Simulation summary

Q: What does DFT-PBEsol give for Y2AsBi in P4/nmm (remark: without LO-TO splitting)?
A: The highest optical phonon frequency at Γ is 260 cm^-1.

Q: What does PET-OMAD-S (machine-learned potential) give for CdZn3Se4 in No. 160 (+2.4% (11-20) biaxial strain) (remark: without LO-TO splitting)?
A: The highest optical phonon frequency at Γ is 222 cm^-1.

Task: estimate the DFT-PBEsol result for TiCoGe in No. 189 (-3.6% strain along the [11-20] axis, no transverse cell relaxation) (remark: without LO-TO splitting).
Answer: highest optical phonon frequency at Γ 346 cm^-1

Task: estimate the DFT-r2SCAN result for CsKBi2O4 in C2 (remark: without LO-TO splitting).
Answer: highest optical phonon frequency at Γ 559 cm^-1

When unstrained WS2 (P63/mmc) is measured, the highest zone-centre phonon is 438.3 cm⁻¹ (powder, 300 K, infrared reflectance).
Task: estimate the HSE06+D3 result for 2H-WS2 in P63/mmc (+4.5% shear strain between [0001] and [1-100]) (remark: without LO-TO splitting).
Answer: highest optical phonon frequency at Γ 461 cm^-1

Task: estimate the HSE06+D3(BJ) result for Hf2S3Te in No. 156 (remark: without LO-TO splitting).
Answer: highest optical phonon frequency at Γ 334 cm^-1

As measured, unstrained AlAs (zinc blende, F-43m) has a highest zone-centre phonon of 363 cm⁻¹ (Raman).
Task: estimate the DFT-HSE06 result for NiAs-type AlAs in P63/mmc (+2.4% biaxial strain in the (0001) plane, other dimensions held) (remark: without LO-TO splitting).
Answer: highest optical phonon frequency at Γ 403 cm^-1

Task: estimate the DFT-r2SCAN result for K2S2O5 in No. 11 (-2.25% (001) biaxial strain) (remark: without LO-TO splitting).
Answer: highest optical phonon frequency at Γ 1188 cm^-1

Task: estimate the DFT-r2SCAN result for CdSc3C in No. 221 (remark: without LO-TO splitting).
Answer: highest optical phonon frequency at Γ 401 cm^-1

Task: estimate the SevenNet-l3i5 (machine-learned potential) result for MgLaCu2 in No. 225 (remark: without LO-TO splitting).
Answer: highest optical phonon frequency at Γ 180 cm^-1

Q: What does DFT-PBEsol give for Li2TlSbO4 in I-42m (remark: without LO-TO splitting)?
A: The highest optical phonon frequency at Γ is 675 cm^-1.

Task: estimate the r2SCAN+D3(BJ) result for AlSiS in No. 166 (at 1 GPa) (remark: without LO-TO splitting).
Answer: highest optical phonon frequency at Γ 536 cm^-1

Q: What does DFT-r2SCAN give for CaHOF in No. 160 (+1.6% (0001) biaxial strain) (remark: without LO-TO splitting)?
A: The highest optical phonon frequency at Γ is 3663 cm^-1.

Measurements on SnO2 (rutile, P42/mnm) find a highest zone-centre phonon of 777 cm⁻¹ (single crystal, B2g mode).
Task: estimate the DFT-r2SCAN result for columbite-type tin dioxide (remark: without LO-TO splitting).
Answer: highest optical phonon frequency at Γ 744 cm^-1

Q: What does DFT-PBEsol give for In4P3Sb in No. 38 (remark: without LO-TO splitting)?
A: The highest optical phonon frequency at Γ is 305 cm^-1.

Task: estimate the DFT-r2SCAN result for Cs4TlBr5 in No. 79 (-0.5% (001) biaxial strain) (remark: without LO-TO splitting).
Answer: highest optical phonon frequency at Γ 88 cm^-1

Q: What does PET-OMat-S+D3(BJ) (machine-learned potential) give for HfZrSnSe6 in No. 149 (remark: without LO-TO splitting)?
A: The highest optical phonon frequency at Γ is 236 cm^-1.

Task: estimate the DFT-PBEsol result for PdPt5Ag2 in No. 71 (+0.8% strain applied along the [001] axis) (remark: without LO-TO splitting).
Answer: highest optical phonon frequency at Γ 221 cm^-1

Experimentally, InAs (P63mc) has a highest zone-centre phonon of 217.2 cm⁻¹ (nanostructure, 78 K, Raman scattering).
Q: What does GFN1-xTB (tight binding) give for wurtzite indium arsenide in No. 186 (+1.6% strain along the [0001] axis, no transverse cell relaxation) (remark: without LO-TO splitting)?
A: The highest optical phonon frequency at Γ is 226 cm^-1.

In experiments on As (R-3m), the highest zone-centre phonon is 256 cm⁻¹ (at room temperature, by Raman spectroscopy, on a single crystal).
Task: estimate the HSE06+D3(BJ) result for gray arsenic in No. 166 (-1% strain applied along the [11-20] axis) (remark: without LO-TO splitting).
Answer: highest optical phonon frequency at Γ 266 cm^-1

Q: What does DFT-r2SCAN give for CdHgZn2S4 in P-42m (+3.6% shear strain between [110] and [001]) (remark: without LO-TO splitting)?
A: The highest optical phonon frequency at Γ is 306 cm^-1.

Measurements on NiGa2S4 (trigonal layered, P-3m1) find a highest zone-centre phonon of 450 cm⁻¹ (single crystal, Raman scattering).
Q: What does DFT-r2SCAN give for nickel gallium sulfide in No. 82 (remark: doubtful: the run may have ended in a false, metastable or unconverged electronic or spin state; without LO-TO splitting)?
A: The highest optical phonon frequency at Γ is 398 cm^-1.

Q: What does DFT-HSE06 give for YWO4 in No. 65 (remark: without LO-TO splitting)?
A: The highest optical phonon frequency at Γ is 833 cm^-1.

When unstrained ZnO (P63mc) is measured, the highest zone-centre phonon is 551.7 cm⁻¹ (single crystal, 10 K, inelastic neutron scattering).
Q: What does DFT-r2SCAN give for wurtzite ZnO in P63mc (+2.4% biaxial strain in the (10-10) plane, other dimensions held) (remark: without LO-TO splitting)?
A: The highest optical phonon frequency at Γ is 511 cm^-1.